Computed values

| compound | symmetry | system | method | remark | result | expt. |
|---|---|---|---|---|---|---|
| BeHgZnS3 | Imm2, orthorhombic | - | DFT-r2SCAN | - | mass density 5.249 g/cm^3; average nearest-neighbor distance 2.278 Å; unit cell dimension a 3.738 Å; lattice parameter b 3.748 Å; unit-cell edge length c 16.76 Å; average distance from the S site to its 4 nearest neighbors 2.344 Å | - |
| Mg5SSe4 | R3m | - | DFT-PBEsol | - | elastic stiffness coefficient c13 33.72 GPa; elastic stiffness coefficient c33 80.89 GPa; elastic stiffness coefficient c44 13.23 GPa; ν (Hill average) 0.357; longitudinal wave velocity of the polycrystalline aggregate 4.775 km/s; transverse wave speed cT in a polycrystalline solid 2.249 km/s | - |
| SiBr4 | I-42m | - | rev-vdW-DF2 | - | average volume per atom 33.4 Å³ per atom | SiBr4 (P21/c): volume 33.91 Å³/atom (147 K, diffraction) |
| η-Ti3N2 | - | - | HSE12 | - | calculated bandgap 0.00 eV | - |
| Be2Hg5Te7 | R3m | - | DFT-HSE06 | doubtful: it includes the strain energy of another functional's geometry | formation enthalpy -0.26 eV per atom | - |
| Ca2BN2Br | R-3m, rhombohedral | on the lattice of Ca2BN2Cl | PBE0 | - | calculated bandgap 5.00 eV | - |
| BaFe2PAs | I4mm, tetragonal | +1.5% uniaxial strain along [100] | DFT-HSE06 | - | average volume per atom 18.3 Å³ per atom | - |
| YNbO4 | I41/amd, tetragonal | - | HSE06+BSE | - | exciton binding energy (lowest direct state) 0.831 eV; n at 589 nm including e–h interaction 2.058 | - |
| TiNbTa4 | F-43m, cubic | - | DFT-HSE06 | - | average volume per atom 18.6 Å³ per atom | - |
| Ba4ZnIn | P4/mmm | - | PET-MAD-S 1.6 (machine-learned potential) | - | bulk modulus B 14 GPa | - |
| AgCuPbSiTe4 | I-4, tetragonal | - | DFT-HSE06 | - | calculated bandgap 0.90 eV | - |
| Y2ZrScP2 | Immm, orthorhombic | - | DFT-PBEsol | - | density of electronic states g(E) within roughly 0.2 eV on either side of the Fermi level 1.065 states/eV per atom; G_VRH 61.13 GPa; Hill-averaged Young's modulus 152.1 GPa; ν (Hill average) 0.244; longitudinal wave velocity of the polycrystalline aggregate 5.898 km/s; transverse wave speed cT in a polycrystalline solid 3.434 km/s | - |
| BaGaAlSe4 | P4/nbm | - | r2SCANh | - | calculated smallest valence-to-conduction band gap at the same k-point 3.226 eV | - |
| VFeCoGa | F-43m | +0.8% biaxial strain in the (001) plane | SevenNet-0 (machine-learned potential) | - | strain energy per atom 0.624 meV/atom; average of the two in-plane principal stresses (tension taken as positive) 1.082 GPa | - |
| Li3N | Pm-3m | - | DFT-r2SCAN | - | average volume per atom 14.4 Å³ per atom | Li3N (P6/mmm): volume 11.36 Å³/atom (diffraction) |
| Li4MgN2 | R-3m, rhombohedral | - | PET-OMat-S (machine-learned potential) | - | formation enthalpy -0.41 eV per atom | - |